DFT-r2SCAN run on orthorhombic In2AlP2Sb [Imm2] finished: ρ = 4.557 g/cm³, mean NN distance = 2.536 Å, a-axis lattice constant = 4.202 Å, unit-cell edge length b = 4.250 Å, cell parameter along the c axis = 17.97 Å, avg. NN distance at the P site (4 neighbors) = 2.540 Å
PET-OMat-S (machine-learned potential) run on MgCr2O4 [I41/amd], +3% biaxial strain in the (001) plane finished: average volume per atom = 11.2 Å^3/atom; vs experiment: unstrained MgCr2O4 (I41/amd): volume 10.31 Å³/atom (diffraction)
DFT (LDA) run on orthorhombic Pt3Mg3ZnSn [Pmm2], on the lattice of Pt3Cd3ZnSn finished: average DOS within approximately ±0.2 eV of the Fermi level = 0.379 states/eV per atom
DFT-PBE run on orthorhombic Pr2MnGe3 [Fmmm] finished: formation energy from the elements = -0.57 eV atom⁻¹
PET-MAD-S 1.6 (machine-learned potential) run on trigonal SnZnSeTe [P3m1] finished: min. optical phonon freq. at Γ (imag. as negative) = 30.79 cm⁻¹
SevenNet-l3i5 (machine-learned potential) run on orthorhombic Ta2O5 [Cmmm] finished: formation energy from the elements = -2.84 eV atom⁻¹; vs experiment: Ta2O5 (β, orthorhombic): formation enthalpy -2047.3 kJ/mol, or -3.0313 eV/atom
HSE06@PBE run on ZnSiO3 [Ibam], +2.4% uniaxial strain along [001], other dimensions held finished: theoretical smallest direct gap = 5.276 eV
Buckingham (force field) run on cubic TiO2 [Fd-3m] finished: average volume per atom = 25.5 Å^3/atom; vs experiment: TiO2 (P42/mnm): volume 10.39 Å³/atom (diffraction)
DFT-PBE run on monoclinic ordered Mg0.6Zn0.4O [C2/m], +0.8% biaxial strain in the (001) plane finished: a-axis lattice constant = 10.13 Å, unit-cell edge length b = 3.056 Å, cell parameter along the c axis = 7.411 Å, ρ = 4.744 g/cm³, mean NN distance = 2.121 Å, shortest center-to-vertex distance in the Mg coordination polyhedron = 2.102 Å
GFN1-xTB (tight binding) run on trigonal ordered MoSe0.5S1.5 [P3m1], -0.8% biaxial strain in the (0001) plane (remark: doubtful: it relaxed to a cell whose proportions differ from the given one's by over 8%) finished: mh* (harmonic average over directions) = 1.235 m₀, E(ε) − E(0) = 1.338 meV per atom, average in-plane stress (tensile positive) = -1.474 GPa
SevenNet-0 (machine-learned potential) run on orthorhombic In3B5C [Amm2] (remark: doubtful: it relaxed to a cell whose proportions differ from the given one's by over 8%) finished: min. optical phonon freq. at Γ (imag. as negative) = -62.31 cm⁻¹
DFT-PBE run on trigonal ordered CdS0.5Se0.5 [P3m1], -2.4% biaxial strain in the (0001) plane (remark: doubtful) finished: ε(0) = 10.7
vdW-DF-cx run on trigonal ZrTi2N3 [P-3m1], P-3m1 order with 17% unlike pairs finished: formation energy from the elements = -2.20 eV atom⁻¹
PET-OMat-S (machine-learned potential) run on orthorhombic NaFeMnO4 [Imma], -1.5% uniaxial strain along [001] finished: E(ε) − E(0) = 0.683 meV per atom, uniaxial stress σ (positive in tension) = -1.146 GPa
r2SCAN+D3(BJ)-ATM run on rhombohedral YGa3O6 [R3], -2% biaxial strain in the (0001) plane finished: average electron effective mass = 0.32 m₀
rSCAN run on ordered W0.5Mo0.5S2, 2D sheet finished: electron affinity (EA) = 4.33 eV
DFT-PBE run on α-NiS finished: average DOS within approximately ±0.2 eV of the Fermi level = 0.627 states/eV per atom
SevenNet-l3i5 (machine-learned potential) run on InGa3Al2P6 [Pm], +1% uniaxial strain along [010] finished: E(ε) − E(0) = 0.699 meV per atom, uniaxial stress σ (positive in tension) = 1.022 GPa
DFT (LDA) run on SnS, 2D sheet finished: electron affinity (EA) = 3.46 eV
DFT-PBE run on Zr2NbC3 [P-3m1] finished: average volume per atom = 12.4 Å^3/atom
GW (G0W0 from PBE) run on cubic Ag2Se [Pn-3m] finished: theoretical smallest direct gap = 2.686 eV; vs experiment: Ag2Se (P212121): band gap 0.07 eV (approximate)
DFT-PBE run on cubic SnS2 [Fd-3m], -0.5% biaxial strain in the (001) plane finished: min. optical phonon freq. at Γ (imag. as negative) = 59.38 cm⁻¹
PET-OMAD-S (machine-learned potential) run on monoclinic BaLaBi2Sb2 [Cm] finished: G_VRH = 17.51 GPa, isotropic Young's modulus in the Voigt–Reuss–Hill (VRH) scheme = 45.48 GPa
DFT-PBEsol run on Ba3SeTe2 [P-6m2] finished: ρ = 5.161 g/cm³, mean NN distance = 3.407 Å, a-axis lattice constant = 4.734 Å, cell parameter along the c axis = 12.37 Å, average distance from the Ba site to its first coordination shell = 3.472 Å